| compound | space group | system | observed | functional | remark | result |
|---|---|---|---|---|---|---|
| orthorhombic RbNbO₃ | No. 38 | keeping the KNbO₃ lattice | - | GW (G0W0@PBE) | - | calculated smallest direct gap 3.823 eV |
| tetragonal SrCaAl₂O₆ | No. 123 | -0.75% uniaxial deformation along [001] | - | DFT-PBE | - | lattice constant a 5.380 Å; lattice constant c 3.761 Å; density 4.235 g/cm³; mean distance to the nearest neighbour 2.048 Å; shortest distance from O to its first shell of neighbours 1.881 Å; longest distance from O to its first shell of neighbours 1.902 Å |
| trigonal HfTe₂ | No. 164 | (0001) biaxial strain, ε = -1% | - | PBE+rVV10L | - | density of states within about 0.2 eV of the Fermi level 0.295 states/eV per atom; mean Fermi velocity 5.053 10⁵ m/s; energy relative to the unstrained cell 1.515 meV/atom; mean in-plane stress, positive in tension -0.791 GPa |
| orthorhombic NbWO₅ | No. 38 | - | - | SevenNet-0 (machine-learned potential) | - | volume 14.3 Å³/atom |
| rhombohedral Rb₂SCl₃I₃ | No. 160 | - | - | DFT-PBEsol | - | hole mass (harmonic mean over directions) 0.816 m_e |
| CrTiRu2O8 | P2/m | - | - | PET-MAD-S 1.6 (machine-learned potential) | - | bulk modulus 244 GPa |
| monoclinic ordered Sn₀.₂₅Si₀.₇₅O₂ | No. 5 | under an applied pressure of 10 GPa | - | DFT-PBE | - | hole mass (harmonic mean over directions) 2.181 m_e |
| Hf2VN3 | P2/m | +1.2% biaxial strain in the (001) plane | - | MACE-MPA-0 (machine-learned potential) | - | energy relative to the unstrained cell 3.897 meV/atom; mean in-plane stress, positive in tension 4.722 GPa |
| tetragonal Ga₂AsBi | No. 115 | under biaxial strain of -2.25% in the (110) plane, other dimensions fixed | - | AM05 | without LO-TO splitting | highest zone-center phonon frequency 241 cm-1 |
| ZrS₂ | - | atomically thin sheet, isotropic in-plane strain of +1% | - | MACE-MPA-0 (machine-learned potential) | - | energy relative to the unstrained cell 2.070 meV/atom; mean in-plane stress, positive in tension 0.820 N/m |
| monoclinic ordered Ga₀.₅Al₀.₅As | No. 8 | - | - | r²SCAN+D3(BJ) | - | mean electron effective mass 0.14 m_e |
| tetragonal LiBPbO₄ | No. 82 | - | - | SevenNet-l3i5+D3(BJ) (machine-learned potential) | without LO-TO splitting | highest zone-center phonon frequency 875 cm-1 |
| orthorhombic CuCrSnS₄ | No. 74 | shear strain of +1.5% between the [100] and [001] directions | - | DFT-PBEsol | - | mean distance to the nearest neighbour 2.330 Å; shortest distance from Cr to its first shell of neighbours 2.366 Å; longest distance from Cr to its first shell of neighbours 2.411 Å |
| cubic Ca₃AsF₃ | No. 221 | - | - | DFT-PBEsol | - | calculated band gap 2.19 eV |
| Ti3P-type Nb₃Si | - | - | density = 7.53 g/cm³ (Ti3P type), a = 10.23, c = 5.189 Å (Ti3P type, powder X-ray diffraction) | DFT (r2SCAN) | - | density 7.485 g/cm³; mean distance to the nearest neighbour 2.589 Å; lattice constant a 10.23 Å; lattice constant c 5.206 Å; mean distance from the Nb site to its first shell of neighbours 2.958 Å |
| Co3O4 | Fd-3m | - | - | CHGNet 0.3.0 (machine-learned potential) | - | lowest optical phonon at the zone centre (negative if imaginary) 121.1 cm⁻¹ |
| monoclinic PbCdSn₂S₄ | No. 12 | (100) biaxial strain, ε = -1.5% | - | DFT-PBEsol | doubtful: the gap is so narrow that the bands may be inverted | hole mass (harmonic mean over directions) 0.263 m_e |
| GaSiGe2 | P1 | P1 order with 50% unlike pairs | - | MACE-MPA-0 (machine-learned potential) | - | volume 18.4 Å³/atom |
| CdPdAl2 | Fm-3m | - | - | DFT-PBE | - | formation energy -0.15 eV/atom |
| cubic BaTaO₃ | No. 221 | - | - | DFT (r2SCAN) | - | formation energy -3.14 eV/atom |
| cubic ScN | - | (111) biaxial strain, ε = +3% | unstrained ScN (Fm-3m): volume = 11.39 Å³/atom (diffraction) | DFT (r2SCAN) | - | volume 12.0 Å³/atom |
| rhombohedral ordered RuSn₀.₂₅Si₀.₇₅ | No. 146 | - | - | MACE-MPA-0 (machine-learned potential) | - | formation energy -0.45 eV/atom |
| rhombohedral Cs₄SnGeBr₁₂ | No. 166 | shear strain of +1.12% between the [11̄00] and [0001] directions | - | SevenNet-0 (machine-learned potential) | - | energy relative to the unstrained cell 0.034 meV/atom; shear stress 0.025 GPa |
| anti-CdCl2-type Cs₂O | - | under an applied pressure of 2 GPa | Cs2O (R-3m) at ambient pressure: band gap = 2.0 eV (approximate) | HSE06@PBE | - | calculated band gap 2.86 eV |
| Ir2N | P63/mmc | - | - | DFT-PBE | - | density 18.28 g/cm³; mean distance to the nearest neighbour 2.173 Å; lattice constant a 2.839 Å; lattice constant c 10.37 Å; mean distance from the Ir site to its 3 nearest neighbours 2.173 Å |
| tetragonal Rb₂VWO₆ | No. 123 | - | - | PBE+U | - | net magnetic moment 0.00 μB/atom |
| ordered GeS₀.₅Se₀.₅ | - | atomically thin sheet | - | DFT-PBE | - | lowest optical phonon at the zone centre (negative if imaginary) 76.68 cm⁻¹ |
| tetragonal PbTiO₃ | No. 99 | - | - | GW (G0W0@PBE) | - | calculated smallest direct gap 3.896 eV |
| B2AsSb | P-4m2 | - | - | DFT-PBE | - | lattice constant a 3.561 Å; lattice constant c 5.059 Å; density 5.651 g/cm³; mean distance to the nearest neighbour 2.156 Å; shortest distance from Sb to its first shell of neighbours 2.244 Å; longest distance from Sb to its first shell of neighbours 2.244 Å |
| orthorhombic Co₂CS | No. 31 | - | - | SevenNet-l3i5 (machine-learned potential) | - | volume 11.1 Å³/atom |
| cubic SnC₇ | No. 215 | - | - | MACE-MPA-0 (machine-learned potential) | without LO-TO splitting | highest zone-center phonon frequency 1023 cm-1 |
| orthorhombic MgCoAu | No. 38 | under an applied pressure of 2.5 GPa | - | SevenNet-0 (machine-learned potential) | - | volume 15.3 Å³/atom |